DFT results

[r²SCAN] chromium tetraboride (CrB₄) (Im3̄m, cubic): E_form = 0.71 eV/atom
[r²SCAN+U] Ni₇(TeO₃)₆Cl₂ (R3̄, rhombohedral): E_form = -1.21 eV/atom
[r²SCAN] Cu₃SiO₄ (Cmme, orthorhombic): E_form = -1.43 eV/atom
[r²SCAN+rVV10] YAlSe3 (Ama2): E_form = -1.56 eV/atom
[HSE06] orthoferrite SmFeO3 (Pnma): E_form = -2.73 eV/atom [experiment: formation enthalpy -1355 kJ/mol, or -2.809 eV/atom (298.15 K, solid-state electrochemical cells and DSC)]
[HSE06] calcium vanadium oxide Ca₂V₃O₈ (C2/m, monoclinic): E_form = -2.86 eV/atom
[r²SCAN+U] Fe7Ti5O18 (P1): E_form = -2.43 eV/atom
[r²SCAN+rVV10] Sb₂SeS₂ (Pnma, orthorhombic): E_form = -0.22 eV/atom
[r²SCAN] LaSbS₃ (Pna2₁, orthorhombic): E_form = -1.36 eV/atom
[r²SCAN] barylite-1O (BaBe₂Si₂O₇): E_form = -3.16 eV/atom
[r²SCAN] NiHg₄ intermetallic (Im3̄m, cubic): E_form = -0.01 eV/atom [experiment: formation enthalpy -2.4 kcal/mol]
[r²SCAN] zinc pyroarsenate (Zn₂As₂O₇) (C2/m, monoclinic): E_form = -1.47 eV/atom